According to PBEsol, tetragonal TaNbN in P4/nmm, #129 (remark: without LO-TO splitting) has a highest zone-center phonon frequency of 591 cm-1.
At the r2SCAN level, SnSi11 in C222 (+1.6% biaxial strain in the (001) plane) shows a density of states within about 0.4 eV of the Fermi level of 0.342 states/eV per atom and a mean in-plane stress, positive in tension of 3.067 GPa.
According to PBE, tetragonal TaWN2 in P4/mmm, #123 has a density of states within about 0.2 eV of the Fermi level of 0.484 states/eV per atom.
According to PBE, a sheet of CdZnBr4 has a lattice constant a of 3.920 Å, a lattice constant b of 6.831 Å, a mean distance to the nearest neighbour of 2.687 Å and a height between the outermost atoms of 3.091 Å.
According to PET-OMat-S (machine-learned potential), hexagonal LiRuP in P-62m, #189 has a formation energy of -0.62 eV/atom.
At the PBE level, TiNbTa2Si8 in C222 (-1.2% biaxial strain in the (010) plane) shows a volume of 14.3 Å³/atom.
At the MACE-MPA-0 (machine-learned potential) level, rhombohedral NaCrSe2 in R-3m, #166 shows a formation energy of -0.81 eV/atom.
At the PBE0+D4 level, low quartz (SiO2) (at 6 GPa) shows a calculated smallest direct gap of 9.025 eV. When SiO2 (P42/mnm) at ambient pressure is measured, the optical gap is 8.75 eV (single crystal, 290 K, optical absorption threshold).
At the MACE-MPA-0 (machine-learned potential) level, GaAlS3 in Cm shows a lowest optical phonon at the zone centre (negative if imaginary) of 70.35 cm⁻¹.
At the PBEsol+SOC level, trigonal Pb3C2Ge in P3m1, #156 (at 3 GPa) shows a density of states within about 0.4 eV of the Fermi level of 0.248 states/eV per atom.
At the PBEsol level, cubic SnTe2 in Fd-3m, #227 shows a volume of 30.4 Å³/atom.
According to GFN1-xTB (tight binding), cubic C in Fd-3m, #227 (+3% biaxial strain in the (001) plane) (remark: without LO-TO splitting) has a highest zone-center phonon frequency of 1271 cm-1. In experiments on unstrained C (diamond, Fd-3m), the highest zone-centre phonon is 1332 cm⁻¹ (single crystal, Raman).